We ran r²SCAN+rVV10 on ordered Sr0.75Ca0.25I2 in R-3m and found that its m*_DOS (electrons) is 0.65 m_e, its CB effective density of states at 300 K is 1.3e+19 cm⁻³, its CB1–CB2 separation is 0.08 eV, its effective mass of a hole (m*_h) is 0.95 m_e, its effective hole mass for density of states calculations is 1.1 m_e and its valence band effective density of states N_v at 300 K is 2.9e+19 cm⁻³. We ran r²SCAN+rVV10 on Cs2KSbBr6 in P2_1/c and found that its average QTAIM atomic volume of Cs is 40.4 Å^3, its average QTAIM atomic volume of K is 20.7 Å^3, its average QTAIM atomic volume of Sb is 20.1 Å^3 and its average QTAIM atomic volume of Br is 43.2 Å^3. We ran r²SCAN+rVV10 on FrRb3At4 in Cmmm and found that its occupation n_4p per Rb atom is 6.0, its centre of gravity of the occupied Rb 4p states with respect to the top of the valence band is -9.87 eV, its occupation n_6p per At atom is 5.7 and its centre of gravity of the occupied At 6p states with respect to the top of the valence band is -0.47 eV. We ran DFT-r2SCAN on Mg3PtIn in C2/m and found that its absorptive part of the interband relative permittivity at 3 eV is 10 and its absorptive part of the interband relative permittivity at 5 eV is 3.7. When TaBS in R-3m is calculated with r²SCAN+rVV10, the colour parameter L* is 69, the CIE 1976 a* coordinate is 3, the CIE b* is 1 and the chroma in the CIE L*a*b* colour space is 3. When Au4AtCl3 in Cmm2 is calculated with r²SCAN+rVV10, the average QTAIM atomic volume of Au is 23.5 Å^3, the average QTAIM atomic volume of At is 40.6 Å^3 and the average QTAIM atomic volume of Cl is 25.8 Å^3. When TiNbP in Pnma is calculated with DFT-r2SCAN, the bulk elastic modulus is 193 GPa. We ran DFT-r2SCAN on YPt2Zn9 in I41/amd and found that its g(E_F) is 0.43 per eV per atom. When C32H30Cl2N6Pd in C2 is calculated with r²SCAN+rVV10, the occupation n_2p per N atom is 2.9, the centre of gravity of the occupied N 2p states with respect to the top of the valence band is -5.90 eV, the occupation n_1s per H atom is 0.7, the centre of gravity of the occupied H 1s states with respect to the top of the valence band is -5.74 eV, the occupation n_4d per Pd atom is 8.8 and the centre of gravity of the occupied Pd 4d states with respect to the top of the valence band is -1.42 eV. When Y4Rh7Ge6 in Im-3m is calculated with DFT-r2SCAN, the calculated band gap is 0.0 eV. We ran DFT-r2SCAN on CuPd2Se4 in Fd-3m (remark: metallic, and in good metals electrons carry most of the heat) and found that its ratio of bulk modulus to shear modulus is 3.54, its longitudinal sound velocity v_L is 4.15 km s⁻¹, its v_t is 1.88 km s⁻¹, its average sound velocity is 2.12 km s⁻¹, its Debye temperature θ_D is 231 K and its minimum lattice thermal conductivity is 0.59 W m-1 K-1. When BaPtAl in P4/nmm is calculated with r²SCAN+rVV10, the g(E_F) is 0.62 per eV per atom. When AgCuZnSnSe4 in I-4 is calculated with r²SCAN+rVV10, the average electron effective mass is 0.05 m_e. When Pd3AuBi8 in R-3 is calculated with r²SCAN+rVV10, the occupation n_6p per Bi atom is 3.1 and the DOS-weighted average of E − E_F over occupied Bi 6p states is -2.88 eV. We ran r²SCAN+U shifted to the HSE06 gap on NiSO4 in Pmn21 and found that its refractive index n_a at 589 nm is 1.74, its refractive index along the b axis at 589 nm is 1.78 and its refractive index n_c at 589 nm is 1.79. Measurements on NiSO4 (Cmcm) find a refractive index of 1.723 (powder, at 589 nm, greatest principal value, grain immersion in white light) and a refractive index of 1.695 (powder, at 589 nm, least principal value, grain immersion in white light). When Tl2BiNpO6 in Fm-3m is calculated with DFT-r2SCAN, the cell volume per atom is 17 Å3/atom.